crystal	symmetry	case	functional	remark	result	experiment
PuIr<sub>3</sub>B<sub>2</sub>	P6/mmm, hexagonal	biaxial ε<sub>∥</sub> = +2.4%, (0001) plane	hybrid DFT (HSE06)	-	net magnetic moment μ 0.9 μ_B/atom	-
C<sub>3</sub>H<sub>9</sub>In	P4<sub>2</sub>/n, tetragonal	pressure: 4.5 GPa	rVV10	-	volume per atom 8 A^3/atom	C3H9In (P42/n) at ambient pressure: volume 10.27 Å³/atom (100 K, diffraction)
ScZr<sub>4</sub>TiPb<sub>4</sub>	P4/m, tetragonal	-	vdW-DF3-opt2	-	mean density of states in a window of roughly ±0.2 eV centred on E<sub>F</sub> 1.012 states/eV per atom	-
Cd2HgSnTe4	P1	-	DFT (LDA)	-	hole effective mass m<sub>h</sub>* harmonically averaged over directions 0.360 m_e	-
Co<sub>5</sub>In<sub>2</sub>Ni	R3m, rhombohedral	biaxial ε<sub>∥</sub> = +2%, (10-10) plane	DFT (r2SCAN)	-	mean density of states in a window of roughly ±0.2 eV centred on E<sub>F</sub> 0.761 states/eV per atom; electron spin polarization in an energy window around E<sub>F</sub> -58.69 %; maximum atom-resolved spin moment 2.130 μ_B; strain energy per atom 5.439 meV atom⁻¹; average in-plane stress (σ<sub>xx</sub> + σ<sub>yy</sub>)/2 (tensile > 0) 3.171 GPa	-
HfCoSi	Pnma	+1% biaxial strain in the (010) plane	DFT (r2SCAN)	-	mean density of states in a window of roughly ±0.4 eV centred on E<sub>F</sub> 0.638 states/eV per atom; strain energy per atom 2.800 meV atom⁻¹; average in-plane stress (σ<sub>xx</sub> + σ<sub>yy</sub>)/2 (tensile > 0) 3.198 GPa	-
ScNi<sub>3</sub>Si<sub>2</sub>	P6/mmm, hexagonal	-	DFT-PBEsol	-	mean density of states in a window of roughly ±0.2 eV centred on E<sub>F</sub> 0.797 states/eV per atom	-
MnCo<sub>4</sub>Pd	P3m1, trigonal	-	DFT-PBEsol	doubtful	mean density of states in a window of roughly ±0.2 eV centred on E<sub>F</sub> 1.136 states/eV per atom; electron spin polarization in an energy window around E<sub>F</sub> -14.60 %; maximum atom-resolved spin moment 1.674 μ_B	-
Nb<sub>2</sub>Au<sub>4</sub>Cd<sub>3</sub>	P-3m1, trigonal	-	hybrid DFT (HSE06)	-	mean density of states in a window of roughly ±0.2 eV centred on E<sub>F</sub> 0.411 states/eV per atom	-
Ta<sub>4</sub>AuC<sub>2</sub>As	P-6m2, hexagonal	biaxial ε<sub>∥</sub> = +1.6%, (0001) plane	DFT (r2SCAN)	doubtful: the average over energy may be far from the value at the Fermi level itself, and can even change the other way	mean density of states in a window of roughly ±0.2 eV centred on E<sub>F</sub> 0.291 states/eV per atom	-
Hf<sub>3</sub>Ni<sub>4</sub>Zn<sub>2</sub>	C2/m, monoclinic	-	DFT (r2SCAN)	-	volume per atom 15 A^3/atom	-
CaLaBiZrO<sub>6</sub>	R3, rhombohedral	-	hybrid DFT (HSE06)	-	calculated E<sub>gap</sub> 4.6 eV	-